Calculations on the Ca-Cu-Ga compound CaCu2Ga (Pnma, no. 62) with r²SCAN yield a volumetric mass density of 5.60 g/cm^3, a formation energy with respect to competing phases of 34 meV/atom, a cohesion energy of 3.45 eV/atom and a DOS at the Fermi level of 0.29 per eV per atom.
Calculations on the gold beryllium nitride AuBe2N (I-42d, no. 122) with r²SCAN yield a volumetric mass density of 8.29 g/cm^3, a formation energy with respect to competing phases of 301 meV/atom, a cohesion energy of 4.46 eV/atom and a DOS at the Fermi level of 0.07 per eV per atom.
Experiment gives Cl (P42/ncm) a volume of 28.03 Å³/atom (diffraction). With GGA-PBE, we obtain for elemental chlorine (Cmce, no. 64) (spin-paired calculation) an atomic volume of 35.8 A^3/atom.
With r2SCAN+rVV10, we obtain for CsNi2Se2 (I4/mmm) a volumetric mass density of 6.13 g/cm^3, a formation energy with respect to competing phases of 58 meV/atom, a cohesion energy of 3.85 eV/atom and a DOS at the Fermi level of 0.67 per eV per atom.
In the lab, Hf0.5Ti0.5O2 (Pbcn) shows a density of 7.21 g/cm³. With HSE, we obtain for ordered Hf0.5Ti0.5O2 (P-4m2, no. 115) a calculated minimum direct band gap of 4.03 eV, a volumetric mass density of 7.73 g/cm^3 and a formation energy with respect to competing phases of 165 meV/atom.
Experiment gives LiBaF3 (Pm-3m) a shear modulus of 45.78 GPa (cubic, 293 K, Hill average of single-crystal elastic constants, ultrasonic pulse). Calculations on barium lithium fluoride (Pm-3m, no. 221) with r²SCAN yield a G-modulus of 49 GPa and a modulus of elasticity of 123 GPa.
Calculations on the rubidium praseodymium oxide RbPrO2 (Cmcm, no. 63) with HSE (remark: 4f levels left out) yield a calculated minimum direct band gap of 4.15 eV.
With r²SCAN, we obtain for EuRe4B4 (P42/n) an atomic volume of 13.0 A^3/atom.
Calculations on F2 Ir1 O2 (Cc, no. 9) with r²SCAN yield a max. AM spin splitting of 0.29 eV, an average altermagnetic (AM) splitting of opposite-spin bands of 0.067 eV and an energy of the lowest non-altermagnetic order relative to the lowest altermagnetic order of 1.7 meV per magnetic atom.
Calculations on the Ta-W-Ru compound Ta2WRu (Fm-3m, no. 225) with r²SCAN yield an occupied Ru d-band center of -3.39 eV.
Calculations on corderoite (Hg3S2Cl2) with G₀W₀@r2SCAN (with r2SCAN's spin-orbit coupling added) yield a calculated G0W0+SOC direct band gap of 3.60 eV and a calculated difference between the direct and fundamental band gaps (G0W0+SOC) of 0.02 eV.
Calculations on Mg2Ni2MnF10 (P42/mnm) with r2SCAN+U yield a calculated minimum direct band gap of 3.67 eV.
With r²SCAN, we obtain for the nickel rhodium hydride NiRhH (P3m1, no. 156) an atomic volume of 9.0 A^3/atom.
With r²SCAN, we obtain for the rubidium calcium yttrium fluoride RbCaYF6 (F-43m, no. 216) an atomic volume of 19.1 A^3/atom.
With HSE, we obtain for zinc-blende beryllium polonide a calculated energy band gap of 2.21 eV.
Calculations on the strontium cadmium titanium nitride Sr3CdTiN4 (P4/nmm, no. 129) with r²SCAN yield an atomic volume of 17.8 A^3/atom.
With r2SCAN+rVV10, we obtain for Ge1 Li1 P1 (P63mc, no. 186) a formation energy per atom of -0.35 eV/atom.
With r²SCAN, we obtain for the lithium iron nitride LiFeN (Pmn21, no. 31) a maximum local magnetic moment of 2.71 Bohr magnetons, a magnetisation μ_0M of 0.00 T and an energy by which FM order is favored over the best competing order of -386 meV per magnetic atom.
Calculations on Gd3PbC (Pm-3m) with r²SCAN yield a formation energy per atom of -0.63 eV/atom.
With r²SCAN, we obtain for the rubidium chromium manganese phosphide Rb3CrMn2P3 (Cmme, no. 67) a maximum local magnetic moment of 3.89 Bohr magnetons, a magnetisation μ_0M of 0.00 T, an abs((N_↑ − N_↓)/(N_↑ + N_↓)) at E_F of 0.0 % and an energy by which FM order is favored over the best competing order of -321 meV per magnetic atom.
With r²SCAN, we obtain for Li8 Sb2 Te1 (Immm, no. 71) a formation energy per atom of -0.84 eV/atom.
With G₀W₀@r2SCAN, before the exciton, we obtain for the cesium strontium calcium hydride Cs2SrCaH6 (Fm-3m, no. 225) a calculated G0W0 band gap without excitonic effects of 5.64 eV.
Calculations on the magnesium aluminum selenide MgAl2Se4 (R-3m, no. 166) with HSEsol yield an atomic volume of 24.0 A^3/atom.
With r2SCAN+rVV10, we obtain for the nickel manganese selenide Ni2MnSe3 (P63/mmc, no. 194) a maximum local magnetic moment of 4.20 Bohr magnetons, a magnetisation μ_0M of 0.00 T and an energy by which FM order is favored over the best competing order of -95 meV per magnetic atom.